Computed values

intermetallic Be4IrAl (F-43m) / MS2 / calculated minimum direct energy gap 1.215 eV
aluminium tetraoxycarbide (Al4CO4) (Cmc2_1), +1% (001) biaxial strain / hybrid DFT (HSE06) / calculated minimum direct energy gap 5.262 eV
cesium rubidium gold fluoride (CsRb2AuF4) (Imm2) / DFT (r2SCAN) / electron effective mass 0.82 m_e
barium strontium niobium oxide (Ba3SrNb2O9) (P-3m1) / r²SCAN+rVV10 / average volume per atom 15.4 Å^3/atom [experiment: Ba3SrNb2O9 (P63/mmc): volume = 16.33 Å³/atom (diffraction)]
intermetallic TiIrRhPb (I-4m2) / PET-OMat-S (machine-learned potential) / polycrystalline shear modulus in the Voigt-Reuss-Hill approximation 56.38 GPa / aggregate Young's modulus Y (VRH) 152.7 GPa / elastic stiffness coefficient c11 216.5 GPa / elastic stiffness coefficient c12 151.8 GPa / elastic stiffness coefficient c13 142.0 GPa / elastic stiffness coefficient c33 266.7 GPa
Pb6S5Te (C2/m) / DFT (PBEsol) (remark: without LO-TO splitting) / maximum zone-center phonon frequency (no LO-TO splitting) 211 cm⁻¹
rhenium aluminum boride (ReAlB4) (P6/mmm) / MACE-MPA-0 (machine-learned potential) / formation energy -0.04 eV atom⁻¹
As3Ga2In2P (P3m1), +1.2% strain applied along the [0001] axis / DFT (PBEsol) / calculated E_gap 0.00 eV
intermetallic Ag9Au (P4/mmm) / DFT (r2SCAN) (remark: doubtful) / DOS within ~0.2 eV of E_F 0.230 states/eV per atom
ScPdAg (Cmcm) / HSE12s / calculated E_gap 0.00 eV
Sn3GeO8 (P-4m2), at 10 GPa / DFT (r2SCAN) / ΔV/V -5.144 %
cesium lithium cadmium oxide (CsLiCdO2) (C2/m) / DFT (r2SCAN) / wavenumber of the lowest-lying optical phonon at the Brillouin zone centre (negative if imaginary) 42.34 cm⁻¹ / ε_∞ (isotropic average) 3.766 / polarization-averaged long-wavelength refractive index 1.941
barium strontium tin nitride (BaSrSn2N4) (I-4), -0.5% strain applied along the [110] axis / DFT (r2SCAN) / strain-induced change in total energy 0.058 meV/atom / uniaxial stress σ (positive in tension) -0.208 GPa
intermetallic CaYPt4In2 (P-6m2) / PET-OMat-S (machine-learned potential) (remark: without LO-TO splitting) / maximum zone-center phonon frequency (no LO-TO splitting) 204 cm⁻¹
Ca2InSn (P4/mmm) / hybrid DFT (HSE06) / DOS within ~0.2 eV of E_F 0.310 states/eV per atom / polycrystalline shear modulus in the Voigt-Reuss-Hill approximation 28.77 GPa / aggregate Young's modulus Y (VRH) 68.97 GPa / elastic stiffness coefficient c11 67.03 GPa / elastic stiffness coefficient c12 10.03 GPa / elastic stiffness coefficient c13 29.02 GPa
AlC2KO6 (R-3) / HSE06+BSE / binding energy of the first direct exciton 3.237 eV / excitation energy of the lowest-lying bright excitonic state 5.990 eV / RI at 589 nm (incl. excitons) 1.683
CdMgS2Te2Zn2 (Cm) / DFT (r2SCAN) / average volume per atom 26.2 Å^3/atom
RbY2CsS4 (P-6m2) / hybrid DFT (HSE06) / calculated minimum direct energy gap 3.922 eV / hole eff. mass (directional harmonic avg.) 0.776 m_e
zinc tantalate (ZnTa2O6) (C2/m) / DFT (PBEsol) / formation energy -2.51 eV atom⁻¹
As3Sc4Se (Cmmm) / DFT (PBEsol) / wavenumber of the lowest-lying optical phonon at the Brillouin zone centre (negative if imaginary) 104.2 cm⁻¹
intermetallic NbCo4Al (F-43m), -1.5% strain applied along the [001] axis / DFT (r2SCAN) / crystallographic density D_x 8.327 g/cm^3 / average nearest-neighbour interatomic distance 2.426 angstrom / minimum first-shell distance around Co 2.290 angstrom / maximum first-shell Co–neighbour separation r_max 2.357 angstrom / average lateral strain 0.530 %
yttrium platinum palladium phosphide (Y2PtPdP2) (P-6m2) / DFT (r2SCAN) / calculated E_gap 0.00 eV
As3BIn4P2 (R3m) / DFT (r2SCAN) / average volume per atom 24.5 Å^3/atom
MoN4Si2V (P3m1) / DFT (LDA) (remark: doubtful: it includes the strain energy of another functional's geometry) / formation energy -0.85 eV atom⁻¹
Cd5SSe3Te (R3m), external pressure of 4 GPa / GW (G₀W₀@r²SCAN) / calculated minimum direct energy gap 1.043 eV
silver boride (Ag2B) (P6_3/mmc) / DFT (r2SCAN) / crystallographic density D_x 8.794 g/cm^3 / average nearest-neighbour interatomic distance 2.293 angstrom / cell length a 3.059 angstrom / c-axis lattice parameter 10.56 angstrom / mean Ag-site bond distance (CN = 3) 2.293 angstrom
GeHg2Se2Si (Pc) / DFT (PBEsol) / frequency of the highest optical mode at Γ in the computed cell 274.6 cm⁻¹
cesium silver rhodium fluoride (Cs2AgRhF6) (Fm-3m) / DFT (r2SCAN) / wavenumber of the lowest-lying optical phonon at the Brillouin zone centre (negative if imaginary) 71.29 cm⁻¹ / ε_∞ (isotropic average) 3.144 / polarization-averaged long-wavelength refractive index 1.773 / extraordinary minus ordinary refractive index 0.000
mercury(II) selenide (HgSe) (P4_2/mnm) / DFT (r2SCAN) (remark: doubtful) / formation energy -0.20 eV atom⁻¹ [experiment: HgSe (sphalerite, F-43m): formation enthalpy = -59.413 kJ/mol (298 K)]
pyrite-type SnO2 (Pa-3), +2.25% shear strain between [110] and [001] / PET-MAD-S 1.6 (machine-learned potential) / wavenumber of the lowest-lying optical phonon at the Brillouin zone centre (negative if imaginary) 102.2 cm⁻¹
intermetallic Ca2Cu2Sn (Cmmm) / HISS / average volume per atom 23.0 Å^3/atom
intermetallic V5Pd (Cmmm), -1.5% strain applied along the [001] axis / r²SCAN+rVV10 / calculated E_gap 0.00 eV